cubic WO₃ by r²SCAN -> lattice constant a 3.808 Å, density 6.973 g/cm³, mean distance to the nearest neighbour 1.904 Å [lab value: a = 3.772 Å (powder); WO3 (P21/c): density = 7.16 g/cm³ (specific gravity)]
Ga₃PAs₂ (P3m1), under uniaxial strain of -3% in the [1-100] direction by PBEsol -> lattice constant a 3.858 Å, lattice constant c 19.54 Å, density 5.041 g/cm³, mean distance to the nearest neighbour 2.380 Å, shortest distance from Ga to its first shell of neighbours 2.359 Å, longest distance from Ga to its first shell of neighbours 2.456 Å
EuLaP₂O₈ (I-4m2), biaxially strained by +2% in the (110) plane by PBEsol -> lattice constant a 7.081 Å, lattice constant c 6.339 Å, density 5.030 g/cm³, mean distance to the nearest neighbour 1.696 Å, shortest distance from O to its first shell of neighbours 1.552 Å, longest distance from O to its first shell of neighbours 1.556 Å
YV3ZnO8 (Cc) by PBE+U -> lattice constant a 6.010 Å, lattice constant b 10.47 Å, lattice constant c 10.04 Å, β of the conventional cell 90.50 °
NbBiSe₄, 2D sheet, -1.5% in-plane uniaxial strain perpendicular to the shortest lattice vector by LDA -> lattice constant a 3.705 Å, lattice constant b 6.753 Å, mean distance to the nearest neighbour 2.606 Å, height between the outermost atoms 3.211 Å, shortest distance from Bi to its first shell of neighbours 2.819 Å, longest distance from Bi to its first shell of neighbours 2.826 Å
SnGe₃ (P-4m2), under uniaxial strain of +2% in the [110] direction by PBEsol -> lattice constant a 4.193 Å, lattice constant c 5.877 Å, density 5.411 g/cm³, mean distance to the nearest neighbour 2.532 Å, shortest distance from Sn to its first shell of neighbours 2.621 Å, longest distance from Sn to its first shell of neighbours 2.621 Å
CdSnO3 (C2/m) by PBEsol -> lattice constant a 11.98 Å, lattice constant b 3.257 Å, lattice constant c 7.339 Å, density 6.759 g/cm³, mean distance to the nearest neighbour 2.058 Å, β of the conventional cell 106.6 ° [lab value: CdSnO3 (perovskite type, Pnma): density = 7.615 g/cm³ (X-ray cell volume)]
Pt4Pd (R-3m), -0.8% biaxial strain in the (0001) plane by PBE -> lattice constant a 2.774 Å, lattice constant c 34.69 Å, density 19.10 g/cm³, mean distance to the nearest neighbour 2.774 Å, shortest distance from Pd to its first shell of neighbours 2.774 Å, longest distance from Pd to its first shell of neighbours 2.796 Å
YInGa2Al2P6 (Cm), -0.8% biaxial strain in the (010) plane by PBEsol -> lattice constant a 14.78 Å, lattice constant b 4.000 Å, lattice constant c 9.482 Å, density 3.605 g/cm³, mean distance to the nearest neighbour 2.386 Å, shortest distance from Al to its first shell of neighbours 2.326 Å
BiSbSe2I2 (Pmn21), -0.75% biaxial strain in the (010) plane by PBE+D3(BJ) -> lattice constant a 4.120 Å, lattice constant b 8.681 Å, lattice constant c 10.41 Å, density 6.623 g/cm³, mean distance to the nearest neighbour 2.873 Å, shortest distance from Sb to its first shell of neighbours 2.642 Å
PtCoGeSi (P2₁) by PBE -> lattice constant a 4.879 Å, lattice constant b 4.586 Å, lattice constant c 5.022 Å, density 10.64 g/cm³, mean distance to the nearest neighbour 2.394 Å, β of the conventional cell 99.74 °
SnRu₂SeS₂ (Pc), under uniaxial strain of +1% in the [010] direction by PBEsol -> lattice constant a 6.110 Å, lattice constant b 6.082 Å, lattice constant c 6.096 Å, density 7.338 g/cm³, mean distance to the nearest neighbour 2.361 Å, shortest distance from S to its first shell of neighbours 2.258 Å
Co₇Mn (P4/mmm) by PBEsol -> lattice constant a 5.601 Å, lattice constant c 2.740 Å, density 9.031 g/cm³, mean distance to the nearest neighbour 2.407 Å, shortest distance from Co to its first shell of neighbours 2.405 Å, longest distance from Co to its first shell of neighbours 2.411 Å
Pt₅MnMg₂B₂ (P4/mbm) by PBE -> lattice constant a 9.310 Å, lattice constant c 3.217 Å
Al₂ScGaO₆ (R3) by PBEsol -> lattice constant a 4.985 Å, lattice constant c 13.36 Å, density 4.586 g/cm³, mean distance to the nearest neighbour 1.913 Å, shortest distance from Al to its first shell of neighbours 1.885 Å, longest distance from Al to its first shell of neighbours 2.003 Å
Ca₂NH (P-3m1) by PBE -> lattice constant a 3.514 Å, lattice constant c 6.178 Å, density 2.392 g/cm³, mean distance to the nearest neighbour 2.479 Å, shortest distance from H to its first shell of neighbours 2.717 Å, longest distance from H to its first shell of neighbours 2.717 Å
Hf2VCo (P4/mmm) by PBEsol -> lattice constant a 3.139 Å, lattice constant c 6.468 Å, density 12.16 g/cm³, mean distance to the nearest neighbour 2.725 Å
GaIn₂PAs₂ (Cm) by PBEsol -> lattice constant a 18.09 Å, lattice constant b 4.155 Å, lattice constant c 8.316 Å, density 5.245 g/cm³, mean distance to the nearest neighbour 2.478 Å, β of the conventional cell 103.3 °
HfRuMoN3 (I4mm) by PBEsol -> lattice constant a 3.123 Å, lattice constant c 13.09 Å, density 10.87 g/cm³, mean distance to the nearest neighbour 2.030 Å
Ag₂Ni₅Na₆O₁₀ (Cm) by PBE+U -> lattice constant a 8.372 Å, lattice constant b 14.07 Å, lattice constant c 5.801 Å, β of the conventional cell 111.1 °
InCo₄Ho₇Ge₁₂ (P4/m) by PBE -> lattice constant a 10.35 Å, lattice constant c 4.192 Å [lab value: a = 10.357, c = 4.154 Å (293 K, diffraction)]
Sn₃ZrS₈, 2D sheet, -0.75% in-plane uniaxial strain perpendicular to the shortest lattice vector by PBE -> lattice constant a 3.692 Å, lattice constant b 12.76 Å, mean distance to the nearest neighbour 2.582 Å, height between the outermost atoms 3.022 Å, shortest distance from Zr to its first shell of neighbours 2.572 Å, longest distance from Zr to its first shell of neighbours 2.615 Å
Hf2TiN2O (I4/mmm), at 16 GPa by PBEsol -> lattice constant a 3.081 Å, lattice constant c 12.94 Å, density 12.13 g/cm³, mean distance to the nearest neighbour 2.134 Å, shortest distance from N to its first shell of neighbours 2.120 Å, longest distance from N to its first shell of neighbours 2.200 Å
Ta₂ZrCaO₈ (C2) by PBEsol -> lattice constant a 6.818 Å, lattice constant b 10.73 Å, lattice constant c 4.994 Å, density 7.421 g/cm³, mean distance to the nearest neighbour 1.960 Å, β of the conventional cell 130.5 °
Co₃PtGe₂Si₂ (Pm), under uniaxial strain of +1% in the [001] direction by r²SCAN -> lattice constant a 5.281 Å, lattice constant b 3.258 Å, lattice constant c 6.085 Å, density 9.095 g/cm³, mean distance to the nearest neighbour 2.324 Å, shortest distance from Co to its first shell of neighbours 2.236 Å
Ti₂ZrHf₃N₆ (Pm), biaxially strained by -0.75% in the (001) plane by PBE -> lattice constant a 5.431 Å, lattice constant b 3.133 Å, lattice constant c 7.778 Å, density 10.12 g/cm³, mean distance to the nearest neighbour 2.194 Å, shortest distance from Ti to its first shell of neighbours 2.167 Å
Pb2NCl (R-3m), at 1 GPa by PBE -> lattice constant a 3.778 Å, lattice constant c 22.09 Å, density 8.462 g/cm³, mean distance to the nearest neighbour 2.731 Å, shortest distance from Pb to its first shell of neighbours 2.586 Å, longest distance from Pb to its first shell of neighbours 2.586 Å
FeCoF2Cl2 (Cmmm) by PBE -> lattice constant a 6.713 Å, lattice constant b 8.198 Å, lattice constant c 3.440 Å, density 3.924 g/cm³, mean distance to the nearest neighbour 2.177 Å
SnSiGe2 (Fmm2), +2% biaxial strain in the (001) plane by PBEsol -> lattice constant a 4.210 Å, lattice constant b 10.08 Å, lattice constant c 10.09 Å, density 4.528 g/cm³, mean distance to the nearest neighbour 2.473 Å, shortest distance from Si to its first shell of neighbours 2.437 Å
TbNiGa (Pnma) by PBE -> lattice constant a 6.873 Å, lattice constant b 4.295 Å, lattice constant c 7.353 Å
CuFe₁₁O₁₆ (C2) by PBE+U -> lattice constant a 8.494 Å, lattice constant b 8.555 Å, lattice constant c 8.677 Å, β of the conventional cell 90.20 °
sinoite (Si₂N₂O), biaxially strained by -1.5% in the (001) plane by PBEsol -> lattice constant a 8.797 Å, lattice constant b 5.438 Å, lattice constant c 4.882 Å, density 2.849 g/cm³, mean distance to the nearest neighbour 1.665 Å, shortest distance from O to its first shell of neighbours 1.627 Å [lab value: Si2N2O (Cmc21): a = 8.872, b = 5.492, c = 4.849 Å (diffraction, on the paper's own axes); unstrained Si2N2O (sinoite, Cmc21): density = 2.84 g/cm³ (calculated from X-ray cell)]